{"compound": "CrB-type vanadium monoboride", "space_group": "Cmcm, #63", "system": "biaxially strained by -1.2% in the (100) plane", "method": "DFT-r2SCAN", "lowest zone-center optical phonon frequency (negative if imaginary) [cm⁻¹]": 292.1}
{"compound": "CaCo2SiSb", "space_group": "I4mm", "system": "-1.2% biaxial strain in the (001) plane", "method": "DFT-r2SCAN", "lowest zone-center optical phonon frequency (negative if imaginary) [cm⁻¹]": 157.8}
{"compound": "Sc3InBN5", "space_group": "Imm2, #44", "method": "DFT-PBEsol", "cell volume per atom [Å3/atom]": 11}
{"compound": "AlBN2", "space_group": "Pmn21, #31", "method": "DFT-r2SCAN", "transverse acoustic velocity vT in polycrystalline form [km/s]": 7.165, "Debye characteristic temperature from elastic data [K]": 1180}
{"compound": "Li2LaScTe4", "space_group": "P2/m, #10", "method": "DFT-PBEsol", "lowest zone-center optical phonon frequency (negative if imaginary) [cm⁻¹]": 45.13}
{"compound": "InAl3BAs5", "space_group": "R3m, #160", "method": "DFT-HSE06", "computed minimum direct band gap [eV]": 0.262}
{"compound": "BaTaBiO6", "space_group": "P312, #149", "method": "DFT-HSE06", "compression modulus [GPa]": 84}
{"compound": "Zn3In2O6", "space_group": "R3m, #160", "system": "biaxially strained by +3% in the (0001) plane", "method": "PET-OMAD-S (machine-learned potential)", "strain energy [meV/atom]": 17.87, "direction-averaged in-plane stress σip (positive for tension) [GPa]": 7.055}
{"compound": "Cs2Mg2Si2O7", "space_group": "P-31m, #162", "method": "DFT-PBEsol", "long-wavelength refractive index n∞ averaged over polarisation directions": 1.860, "birefringence (ne − no)": -0.009}
{"compound": "KNaZnTe2", "space_group": "I-4m2, #119", "method": "DFT-PBEsol", "remark": "without LO-TO splitting", "top zone-centre optical mode [cm⁻¹]": 240}
{"compound": "Ag2AuSn2", "space_group": "P3m1, #156", "system": "3 GPa", "method": "DFT-HSE06", "remark": "doubtful: the cells may differ in a second way, such as a distortion that only some of them made, so their differences needn't come from the stated change", "N(E) within ~0.2 eV of EF [states/eV per atom]": 0.322}
{"compound": "cadmium selenide (CdSe)", "space_group": "R3m, #160", "system": "uniaxially strained by -2% along [1-100]", "method": "DFT-r2SCAN", "cell volume per atom [Å3/atom]": 29, "experimental value": "unstrained CdSe (P63mc): volume 28.05 Å³/atom (diffraction)"}
{"compound": "L12 FePd3", "system": "2.5 GPa", "method": "r²SCAN+rVV10", "cell volume per atom [Å3/atom]": 14}
{"compound": "ordered Hf0.5Ti0.5Se2", "space_group": "Pmn21, #31", "method": "DFT-PBEsol", "G_VRH [GPa]": 29.94, "Hill Young's modulus EH [GPa]": 71.13, "max. Γ phonon freq. (computed cell) [cm⁻¹]": 259.3, "polycrystalline Poisson's ratio ν (Hill average)": 0.188, "longitudinal acoustic velocity (polycrystalline average) [km/s]": 3.507, "transverse acoustic velocity vT in polycrystalline form [km/s]": 2.175}
{"compound": "HfSTe", "space_group": "R-3m, #166", "method": "HISS", "computed band gap [eV]": 0.5}
{"compound": "L12 Ni3Ge", "method": "rVV10", "lowest zone-center optical phonon frequency (negative if imaginary) [cm⁻¹]": 156.8}